DFT results

rVV10 gives NbVO5 (P21/m) (remark: doubtful) a hole mass (harmonic mean over directions) of 2.418 m_e.
hybrid DFT (HSE06) gives CuCrTe4 (P2/m, monoclinic) (-3% (100) biaxial strain) a calculated band gap of 0.00 eV.
rev-vdW-DF2 gives GaIn3PSb3 (Amm2, orthorhombic) (remark: doubtful: it includes the strain energy of another functional's geometry) a formation energy of -0.04 eV/atom.
Experiment gives unstrained CsK2ScP2O8 (P-3m1) a volume of 14.72 Å³/atom (293 K, diffraction). HSEsol gives CsK2ScP2O8 (P-3m1) (+1.2% uniaxial strain along [11-20]) a volume of 14.5 Å³/atom.
hybrid DFT (HSE06) predicts that Ag2CdSiSSe3 (Cm) (+2% biaxial strain in the (001) plane) has a lowest optical phonon at the zone centre (negative if imaginary) of 36.48 cm⁻¹.
DFT (r2SCAN) predicts that IrTlTe2 (P-3m1, trigonal) has a density of 9.713 g/cm³, a mean distance to the nearest neighbour of 2.888 Å, a lattice constant a of 4.073 Å, a lattice constant c of 7.754 Å and a mean distance from the Tl site to its 14 nearest neighbours of 3.793 Å.
MS-PBEl gives RbF2 (I4/mmm) (+1% uniaxial strain along [100]) a volume of 21.6 Å³/atom.
PET-MAD-S 1.6+D3(BJ) (machine-learned potential) predicts that Te2AsPCl2 (Pm) has a volume of 26.7 Å³/atom.
MACE-MPA-0+D3(BJ) (machine-learned potential) predicts that NbLaSr2O6 (R-3, rhombohedral) has a shear modulus (Hill average) of 46.71 GPa, a Young's modulus (Hill average) of 124.1 GPa, an elastic constant C11 of 220.0 GPa, an elastic constant C12 of 107.7 GPa, an elastic constant C13 of 68.11 GPa and an elastic constant C33 of 174.8 GPa.
DFT (PBEsol) gives BaAuO2 (C2/m) a static dielectric constant of 17.2.
DFT (r2SCAN) predicts that MgCd2Se2Te (Immm, orthorhombic) has a formation energy of -0.78 eV/atom.
PET-OMat-S (machine-learned potential) predicts that Rh4TiHf3Sb4 (P-43m, cubic) has a bulk modulus of 133 GPa.